Calculated properties

Formula, Space group, Case, Method, Remark, Calculated smallest direct gap [eV], experiment
Bi2SnTe4, -, 2D slab, HSE06@PBE, -, 1.156, -
CsCl-type TlBr, Pm-3m, -, B3LYP, -, 2.794, smallest direct gap = 3.05 eV (optical)
HfSSe, P3m1, +3% shear deformation between [1-100] and [11-20], GW (G0W0@PBE), -, 2.212, -
O4SnTi, P-3m1, -, DFT (r2SCAN), -, 3.118, -
ordered GaP0.5As0.5, P3m1, -, GW (G0W0@LDA), -, 1.066, "GaP0.5As0.5 (alloy, F-43m): smallest direct gap = 2.04 eV (polycrystal, 1e+17 carriers per cm³, 300 K, electroreflectance)"
NiRb2Te2, Immm, +4.5% shear deformation between [100] and [010], r2SCAN+rVV10, -, 0.998, -
GaIn3SSe3, P3m1, biaxially strained by +1% in the (0001) plane, DFT (LDA), doubtful: the gap is so narrow that the bands may be crossed or inverted, 0.053, -
β-Si3N4, P63/m, -, GFN1-xTB (tight binding), -, 5.208, "Si3N4 (c (cubic), Fd-3m): band gap = 4.8 eV"
3C-SiC, F-43m, +0.75% uniaxial strain along [110], hybrid DFT (HSE06), -, 5.688, "unstrained SiC (3C, F-43m): smallest direct gap = 6.0 eV (298 K)"
orthorhombic zinc germanium dinitride, -, -, B3LYP, -, 3.371, band gap = 3.4 eV (direct)
NaZnP, P63mc, -, HSEsol, -, 1.332, -
Ge2STe, R3m, +1.5% biaxial strain in the (10-10) plane, HSE06@PBE, -, 0.609, -
niobium oxydiiodide, -, 2D slab, DFT (PBEsol), doubtful, 0.909, -
AlAs2In3P2, Cm, biaxially strained by +2% in the (001) plane, WC, -, 0.319, -
AsMgNa, P4/nmm, -, hybrid DFT (HSE06), -, 1.811, -
octalithium stannate, R-3, -, HSE06@PBE, -, 5.822, -
CdMg4S4Te, R3m, -, DFT (PBE), -, 0.643, -
Al2InN6Sc3, P31m, lattice parameters set to Ga3Al2InN6 values, r2SCANh, -, 4.394, -
ordered MoS1.5Se0.5, P-3m1, +1.5% shear deformation between [1-100] and [11-20], vdW-DF-C09, -, 1.600, -
defect stannite zinc gallium sulfide, -, -, r2SCAN+D3(BJ), -, 2.564, -
ditantalum pentoxide, Pbam, -, DFT (PBE), -, 2.949, "Ta2O5 (Amm2): band gap = 4.0 eV (powder, diffuse reflectance)"
CuAu-ordered In0.5Ga0.5Sb, -, -, mBJ, -, 0.145, "In0.5Ga0.5Sb (alloy, F-43m): band gap = 0.43 eV"
B2NP, R3m, biaxially strained by +2% in the (0001) plane, DFT (PBE), -, 1.232, -
ordered Hg0.5Zn0.5Te, P3m1, -, LAK, -, 0.236, -